How well do first-principles methods describe TaC10N2H10Cl4 (C2/m)?

Volume: experiment: 12.64 Å³/atom (295 K, diffraction) | calculated: r²SCAN+rVV10 12.02 Å³/atom